Computed values

| compound | space group | system | method | remark | result | measured |
|---|---|---|---|---|---|---|
| AgAl4Co4Cu | Pm | - | HSE | doubtful: the cell isn't fully relaxed | net magnetic moment 0.63 μB/atom | - |
| ScAl2N3 | I-4m2 | +2% uniaxial strain along [001] | BEEF-vdW | - | calculated smallest direct gap 2.590 eV | - |
| Ag2BiCs | Pmmn | - | HLE17 | - | density of states within about 0.4 eV of the Fermi level 0.091 states/eV per atom | - |
| Hf2W3 | R-3m | - | DFT-LDA | - | volume 16.9 Å³/atom | - |
| HgMg3SeTe3 | P3m1 | - | HSE | - | calculated band gap 1.39 eV | - |
| alpha-elemental tin | - | - | PET-MAD-S 1.6 (machine-learned potential) | - | mean lattice thermal conductivity at 300 K 17.75 W/(m K); mean lattice thermal conductivity at 300 K with a single isotope of each element 18.80 W/(m K) | Sn (I41/amd): thermal conductivity = 67 W/(m K) (273 K) |
| Ag3AsS4 (silver tetrathioarsenate) | I-42m | - | HISS | - | calculated band gap 2.26 eV | - |
| CdS3TeZn3 | Cm | -1.5% uniaxial strain along [100] | Stillinger-Weber (force field) | - | energy relative to the unstrained cell 1.634 meV/atom; uniaxial stress, positive in tension -1.495 GPa | - |
| ZnPd5Al4 | P4/mmm | on the lattice of MgPd5Al4 | r2SCAN+rVV10 | - | density of states within about 0.2 eV of the Fermi level 0.322 states/eV per atom | - |
| AgGeV | P4/nmm | - | GGA-PBEsol | - | density of states within about 0.2 eV of the Fermi level 0.917 states/eV per atom; elastic constant C11 135.4 GPa; elastic constant C12 116.7 GPa; elastic constant C13 99.75 GPa; elastic constant C33 232.5 GPa; elastic constant C44 -7.92 GPa | - |
| K5AuP2 | R-3m | - | r²SCAN | - | volume 30.0 Å³/atom | K5AuP2 (P63/mmc): volume = 32.18 Å³/atom (diffraction) |
| AlAsBGaInSb3 | Pm | - | LAK | doubtful: it includes the strain energy of another functional's geometry | energy of mixing from AlInGaBAs4 and AlInGaBSb4 in the Pm structure 62.5 meV/atom | - |
| BIn2NZr4 | P-3m1 | - | MACE-MPA-0 (machine-learned potential) | without LO-TO splitting | highest zone-center phonon frequency 424 cm-1 | - |
| TiPt2Se6 | P-3m1 | at 8 GPa | r2SCAN+rVV10 | - | density of states within about 0.2 eV of the Fermi level 0.248 states/eV per atom | - |
| 2-manganese tetraphosphide | - | - | HSE | - | calculated smallest direct gap 1.747 eV | MnP4 (monoclinic 8-layer (8L), C2/c): band gap = 0.28 eV (single crystal, thermal gap, twice the resistivity activation energy, resistivity vs temperature) |
| Rb2PdTeSe | Imm2 | - | r2SCAN+D3(BJ)-ATM | - | static dielectric constant 9.3 | - |
| PPd2SiSr | I4mm | - | rev-vdW-DF2 | - | density of states within about 0.2 eV of the Fermi level 0.454 states/eV per atom | - |
| Al2AsGaN2 | I-4m2 | - | GGA-PBEsol | - | elastic constant C33 174.9 GPa; elastic constant C44 79.26 GPa; Drude plasma energy (mean over directions) 2.789 eV; Drude plasma energy (in the basal plane) 3.372 eV; Drude plasma energy (along c) 0.773 eV; resistivity times mean free path, ρλ (mean over directions) 36.38 10⁻¹⁶ Ω m² | - |
| Ga3InPSb3 | P3m1 | -3% uniaxial strain along [1-100], other dimensions held | PET-OMAD-S (machine-learned potential) | - | energy relative to the unstrained cell 6.283 meV/atom; uniaxial stress, positive in tension -2.475 GPa | - |
| InBi (indium monobismuthide) | P4/nmm | +2.4% biaxial strain in the (001) plane | GGA-PBEsol | - | volume 29.4 Å³/atom | unstrained InBi (P4/nmm): volume = 29.88 Å³/atom (diffraction) |
| AgF3 (silver(III) fluoride) | R-3c | - | DFT-LDA | doubtful: it relaxed to a cell whose proportions differ from the given one's by over 8% | highest zone-centre vibration of the computed cell 531.2 cm⁻¹ | - |
| HfZnCuAl | F-43m | - | MACE-MPA-0 (machine-learned potential) | without LO-TO splitting | highest zone-center phonon frequency 258 cm-1 | - |
| TlSe-type thallium indium telluride | - | at 4.5 GPa | r²SCAN | - | volume 29.7 Å³/atom | TlInTe2 (I4/mcm) at ambient pressure: volume = 32.38 Å³/atom (diffraction) |
| VNb | Fd-3m | - | GGA-PBEsol | - | lowest optical phonon at the zone centre (negative if imaginary) 185.8 cm⁻¹ | - |
| MoSiY | P4/nmm | - | r²SCAN | - | density 6.058 g/cm³; mean distance to the nearest neighbour 2.722 Å; lattice constant a 3.899 Å; lattice constant c 7.680 Å; mean distance from the Si site to its 9 nearest neighbours 2.820 Å | - |
| CaRh4Sn4Sr3 | I4mm | - | r2SCAN+D3(BJ)-ATM | - | volume 24.9 Å³/atom | - |
| ordered AlP0.25As0.75 | Pmm2 | - | GGA-PBEsol | - | transverse speed of sound in a polycrystal 3.475 km/s; elastic Debye temperature 409.6 K | - |
| MnNi2Pt9 | P-3m1 | - | MACE-MPA-0 (machine-learned potential) | - | volume 14.8 Å³/atom | - |
| GaLaLi2O4 | I-42m | - | HSE | - | calculated smallest direct gap 6.090 eV; hole mass (harmonic mean over directions) 1.688 m_e | - |
| BeMg2Te5Zn2 | R3m | +1.2% uniaxial strain along [1-100] | r²SCAN | - | volume 29.5 Å³/atom | - |
| AlPt2In | Pmm2 | - | SCAN | - | density of states within about 0.2 eV of the Fermi level 0.302 states/eV per atom; mean Fermi velocity 8.513 10⁵ m/s | - |
| Ba2IrNiO6 | Fm-3m | - | r2SCAN+rVV10 | - | largest spin moment on one atom 1.766 μB | - |